With PBE+D3(BJ), we obtain for ZnSiN2 (P3m1) a mean electron effective mass of 0.23 electron masses.
Calculations on lead titanium tin oxide (Pb2TiSnO6) (Pmm2, No. 25) with r2SCAN yield a hole mass (harmonic mean over directions) of 0.639 m_e.
With PBE, we obtain for Ti2SeS (Pmm2) (+1.2% biaxial strain in the (010) plane) a volume of 16.4 Å³ per atom.
Calculations on barium silver antimonide (Ba2AgSb) (Fm-3m, No. 225) (-0.5% biaxial strain in the (110) plane) with PBE (remark: doubtful: the gap is so narrow that the bands may be inverted) yield a mean electron effective mass of 0.15 electron masses.
Calculations on Mn2OTe (Pmm2, No. 25) with PET-OMat-S (machine-learned potential) (remark: doubtful: it relaxed to a cell whose proportions differ from the given one's by over 8%) yield a bulk modulus of 60 GPa.
Calculations on ZrSSe (P3m1) with HSE06 yield a calculated band gap of 1.09 eV. Experiment gives ZrSSe (alloy, P-3m1) a band gap of 1.32 eV (optical absorption).
With PBE, we obtain for rock-salt SnAs a lattice constant a of 5.806 Å, a density of 6.571 g/cm³ and a mean distance to the nearest neighbour of 2.903 Å. Experimentally, it has a = 5.72 Å (rock-salt).
With PBEsol, we obtain for LiMg2Pt intermetallic (Fm-3m, No. 225) (+0.5% biaxial strain in the (001) plane) a density of states within about 0.2 eV of the Fermi level of 0.366 states/eV per atom, a mean Fermi velocity of 8.125 10⁵ m/s, an energy relative to the unstrained cell of 0.146 meV/atom and a mean in-plane stress, positive in tension of 0.370 GPa.
With mBJ, we obtain for barium hafnium titanium oxide (Ba3HfTi2O9) (P4/mmm, No. 123) a mean electron effective mass of 0.91 electron masses.
With PBE0@PBE, we obtain for cubic HfO2 (Fm-3m, No. 225) a calculated band gap of 6.27 eV. Experimentally, HfO2 (monoclinic, P21/c) has a band gap of 5.7 eV.
Calculations on CoAl intermetallic (Pmm2, No. 25) with PBE yield a volume of 12.2 Å³ per atom.
Calculations on cubic AlLaO3 (Pm-3m, No. 221) with PBE yield a calculated band gap of 3.48 eV. Measurements on AlLaO3 (perovskite, R-3c) find a band gap of 5.6 eV.
Calculations on Li2AuSb (F-43m) with revPBE yield a density of states within about 0.2 eV of the Fermi level of 0.072 states/eV per atom.
With PBEsol, we obtain for Li2CuN (P3m1) (+3% uniaxial strain along [11-20]) a calculated band gap of 0.00 eV.
Calculations on W2S3Te (Pmc21, No. 26) (-2.4% uniaxial strain along [100]) with PBE yield a hole mass (harmonic mean over directions) of 0.890 m_e.
Calculations on PtSSe (C2/m) (-2.4% biaxial strain in the (001) plane) with PBE+D3(BJ) yield a lattice constant a of 11.12 Å, a lattice constant b of 3.587 Å, a lattice constant c of 6.404 Å, a density of 9.591 g/cm³, a mean distance to the nearest neighbour of 2.422 Å and a shortest distance from Se to its first shell of neighbours of 2.485 Å.